Within PBE+D3(BJ), a 2D sheet of lithium hydroxide is found to have an ionisation energy of 5.1 eV.

Within DFT-PBE, neutral $\mathrm{V_{Na}}$ (6-fold site) in orthorhombic sodium ferrate [Cmcm] (28-atom cell) is found to have a total spin moment per cell of 7 μ_B and a largest local magnetic moment (spin contribution) of 1.072 μ_B.

The (10-10) surface of wurtzite indium(III) arsenide [P6$_3$mc] (7.5 Å film) was studied in DFT-PBEsol, where its surface energy per unit area equals 0.5 J m⁻². When InAs (F-43m) is measured, the surface energy is 0.43 J/m² (single crystal, (110) face, indentation).

Within DFT-PBEsol, neutral $\mathrm{V_{In}}$ in orthorhombic ordered Sc$_{0.5}$In$_{0.25}$Al$_{0.25}$N [Pmm2] (32-atom cell) (remark: doubtful: the moment doesn't fit the electron count, so bands are partly filled on this k-mesh) is found to have a total spin moment per cell of 1.825 μ_B and a largest local magnetic moment (spin contribution) of 0.186 μ_B.

tetragonal KAlTe$_2$ [I4/mcm] was studied in DFT-PBEsol, where its E$_{form}$ equals -0.8 eV/atom.

The (100) surface of stishovite (silicon dioxide) (10.5 Å film) was studied in LAK (remark: doubtful: it includes the strain energy of another functional's geometry), where its surface energy per unit area equals 1.3 J m⁻². In the lab, SiO2 (amorphous) shows a mean surface energy of 0.259 J/m² (296 K, surface enthalpy, dried precipitated silica gel, heat of solution calorimetry).

The (100) surface of tetragonal LiFeP [P4/nmm] (3.6 Å film) was studied in DFT-PBE (remark: doubtful), where its WF equals 4.0 eV.

Within DFT-PBE, the (010) surface of orthorhombic cadmium orthostannate (14.9 Å film) (remark: doubtful: it includes the strain energy of another functional's geometry) is found to have a surface energy per unit area of 0.8 J m⁻².

Within DFT-PBEsol, rock-salt CsF [Fm-3m] is found to have an E$_{form}$ of -2.7 eV/atom. In experiments on it, the formation enthalpy is -553.4 kJ/mol (298.15 K, evaluated thermochemical data).

$\mathrm{Ga_{Si}}$ (site 5 of 7) in trigonal Sn$_2$Ge$_3$Si$_7$ [P3m1] (1 in 21) was studied in DFT-PBEsol, where its cell parameter a equals 3.987 Å, its unit-cell parameter c equals 19.89 Å, its mean distance between the dopant and its 4 nearest neighbours equals 2.470 Å and its atomic volume change ΔΩ/Ω$_0$ equals 0.174 %.

Within DFT-r2SCAN, the (010) surface of WMoSi4 [Cmmm] (11.7 Å film) is found to have a surface energy per unit area of 2.6 J m⁻².

Within DFT-r2SCAN, neutral $\mathrm{H_{i}}$ in tetragonal YNi$_2$Ge$_2$ [I4/mmm] (25-atom cell) is found to have a D(E) averaged from about 0.4 eV below to about 0.4 eV above E$_F$ of 0.556 states/eV per atom.

Within HSE06@PBE, a sheet of SnO [Pmn21] (4 layers) is found to have a CBM depth below vacuum of 3.2 eV. Experimentally, SnO (P4/nmm) has an electron affinity of 3.8 eV (printed film about 4 nm thick, UPS).

rhombohedral ordered Ba$_{0.5}$Sr$_{0.5}$TiO$_3$ [R3m] was studied in DFT-HSE06, where its calculated band gap equals 3.5 eV. Measurements on Ba0.5Sr0.5TiO3 (alloy, Pm-3m) find a band gap of 3.46 eV (film, optical absorption edge).

Within PET-OMat-S (machine-learned potential), orthorhombic IrNi$_2$Cu [Pmmm] (remark: without LO-TO splitting) is found to have a maximum zone-center phonon frequency (no LO-TO splitting) of 247 cm⁻¹.

Neutral $\mathrm{V_{Y}}$ in AlB2-type yttrium disilicide (24-atom cell) was studied in DFT-PBE, where its D(E) averaged from about 0.4 eV below to about 0.4 eV above E$_F$ equals 0.507 states/eV per atom.

CaAgGaSb2 [P3m1] was studied in DFT-PBEsol, where its volume per atom equals 26 Å³ per atom.

Li2NbBiO6 [R-3] was studied in DFT-r2SCAN, where its average electron effective mass equals 0.62 m0.

Within DFT-PBE, the (010) surface of orthorhombic iron ditelluride (15.4 Å film) (remark: doubtful: it includes the strain energy of another functional's geometry) is found to have a surface energy per unit area of 0.7 J m⁻².

The (110) surface of tetragonal ordered PbS$_{0.25}$Se$_{0.75}$ [P4/mmm] (12.1 Å film) was studied in r2SCAN+rVV10 (remark: doubtful: the k-points may have missed a band edge, or a crossing of bands), where its CBM depth below vacuum equals 3.3 eV.

orthorhombic CoNi$_3$B$_2$ [Fmm2] was studied in DFT-PBEsol, where its calculated band gap equals 0.0 eV.

Within DFT-PBE, the (0001) surface of 4H-germanium [P6$_3$/mmc] (20.0 Å film, hydrogen-capped) is found to have a surface energy γ relative to the bulk crystal and gas-phase H$_2$ of 0.281 J m⁻².

Within revPBE+D3(BJ), $\mathrm{Al_{Si}}$ (site 1 of 2) in 4H-silicon carbide (1 in 16) is found to have a calculated maximum gap around the Fermi energy of 2.072 eV and a calculated highest occupied to lowest unoccupied eigenvalue gap of 0.000 eV. Experimentally, undoped SiC (4H, P63mc) has a band gap of 3.23 eV (300 K).

The (11-20) surface of rhombohedral Hf$_2$CN [R-3m] (9.7 Å film) was studied in DFT-PBEsol, where its mean NN distance equals 2.192 Å, its z$_{max}$ − z$_{min}$ of the slab's atomic positions equals 8.043 Å and its min. internuclear distance equals 2.145 Å.

Neutral $\mathrm{Ga_{P}}$ (site 3 of 4) in rhombohedral ordered In$_{0.25}$Ga$_{0.75}$P [R3m] (32-atom cell) was studied in DFT-PBEsol (remark: doubtful), where its total spin moment per cell equals 0.129 μ_B and its largest local magnetic moment (spin contribution) equals 0.011 μ_B.

The (110) surface of tetragonal ordered PbS$_{0.8}$Te$_{0.2}$ [I4/m] (20.1 Å film) was studied in DFT-PBEsol, where its mean NN distance equals 2.817 Å, its z$_{max}$ − z$_{min}$ of the slab's atomic positions equals 18.61 Å and its min. internuclear distance equals 2.682 Å.

A film, in (10-10) orientation, of Ag$_3$In (about 8 Å thick, with Au for the outermost In) was studied in DFT-r2SCAN (remark: doubtful), where its D(E) averaged from about 0.2 eV below to about 0.2 eV above E$_F$ equals 0.309 states/eV per atom.

The (11-20) surface of rhombohedral TiTaC$_2$ [R-3m] (6.2 Å film) was studied in DFT-PBEsol, where its surface energy per unit area equals 3.9 J m⁻².

Within DFT-r2SCAN, the (111) surface of face-centered cubic gold (9.5 Å film) is found to have a surface energy per unit area of 0.9 J m⁻². As measured, Au (fcc, Fm-3m) has a mean surface energy of 1.4 J/m².

Within DFT (LDA), Bi substituting for Te in trigonal Te [P3221] (1 in 27) (remark: doubtful: it includes the strain energy of another functional's geometry) is found to have a ΔE$_{sub}$ of -0.2 eV.

Within WC, tetragonal ZrNi$_4$As$_2$ [P4$_2$/mnm] (remark: doubtful: it includes the strain energy of another functional's geometry) is found to have an E$_{form}$ of -0.5 eV/atom.

Within DFT-PBEsol, the (001) surface of alpha-zirconium monosilicide (7.9 Å film) is found to have a WF of 4.0 eV.